DFT results

Experimentally, Mo2B (I4/mcm) has a volume of 12.15 Å³/atom (diffraction). r²SCAN predicts that tetragonal Mo2B has a V/N of 12 Å3/atom.
Band-to-band tunnelling model with HSE06 gap and PBE momentum matrix elements predicts that a 20-micron film of 2H SiC doped to a level of 2 x 10^15 per cm³ (remark: an upper limit) has a log10 of the tunneling current density at breakdown of -20 A/cm².
r²SCAN gives a trigonal IrPtSi3(10-10) slab [P-3m1] (another cut of the same face) a surface energy σ of 1.5 J/m2.
r²SCAN gives Pd2In3Sn [P-4m2] a net magnetic moment μ of 0.0 μ_B/atom.
r2SCAN+rVV10 gives trigonal Li2ZnS2 [P3m1] a net magnetic moment μ of 0.0 μ_B/atom.
r²SCAN gives Si: silicon with 1 B and 1 P added, and 4 Si removed, structure 8fe38b an energy change from the start of -0.77 eV.
PBEsol gives Al2O3: the α-Al2O3(0001) surface with 2 Al and 2 F added, and 1 O removed, structure eb58ce an energy change from the start of -0.20 eV.
r²SCAN predicts that Mg2RhPd [Pmma] has a V/N of 15 Å3/atom.
In the lab, MgSiN2 (Pna21) shows a band gap of 5.6 eV (wurtzite-type superstructure, orthorhombic, powder, X-ray absorption and emission spectroscopy). r²SCAN gives orthorhombic MgSiN2 [Pna21] a theoretical bandgap energy of 4.7 eV.
r²SCAN gives tetragonal CuGaCl4 [P-42c] a V/N of 52 Å3/atom.
HSE gives orthorhombic TlZnCl3 [Pnma] a theoretical bandgap energy of 3.7 eV.
r2SCAN+rVV10 gives tetragonal CsLiCdS2 [I-4m2] a V/N of 25 Å3/atom.
r²SCAN predicts that rocksalt YN [Fm-3m] has a weighted surface energy of the Wulff shape of 1.13 J/m2, a largest {hkl} Wulff area fraction of 100 %, a flatness of the Wulff polyhedron of 1, an elongation of the Wulff polyhedron of 1, a degree of sphericity of the equilibrium crystal habit of 0.81 and an energy of formation for a particle 5 nanometres in size of -1.805 eV atom⁻¹.
r²SCAN gives monoclinic MgAu9 [P2/m] a V/N of 18 Å3/atom.
r²SCAN gives Zr on Ta's site in IrTaO4 [I41md] a room-temperature linewidth of the acceptor emission band of 0.38 eV and a total Huang-Rhys (HR) factor of the defect centre of 4.8.
r²SCAN predicts that trigonal Pb4Ta2O9 [P3] has a V/N of 16 Å3/atom.
r²SCAN predicts that the (110) surface of TbBS3 [Pna21] has a surface energy σ of 0.6 J/m2.
HSE gives BeGa2I4 [P21] a theoretical Eg (direct) of 2.97 eV.
r²SCAN gives a triclinic ZnMo6S8(100) slab [P1] a surface energy σ of 0.4 J/m2.
GGA-PBE predicts that a trigonal NiO2(0001) slab [P-3m1] (treated as non-magnetic) has an ionization energy of 8.1 eV.
r²SCAN predicts that a tetragonal YPdSi3(100) slab [I4mm] has a non-dissociative H2 adsorption energy with the r2SCAN functional of -0.20 eV.
r2SCAN (on a learned potential's structures, which DFT didn't relax again where its forces were small, with any size correction from that potential's own relaxations) gives hexagonal Bi2Si3O9 [P63/m] a migration energy of interstitial copper of 0.65 eV.
r²SCAN gives tetragonal YNi4Ge2 [P42/mnm] a net magnetic moment μ of 0.0 μ_B/atom.
PBE (216 sites) and PyCCE gives the NV⁻ center in 3C-SiC with 1.1% ¹³C and 4.7% ²⁹Si a C-13 Fermi contact constant AFC at C1 of 53.0 MHz, a nuclear-spin memory qubits per defect center of 0.684 and an inhomogeneous spin coherence time of 0.570 µs.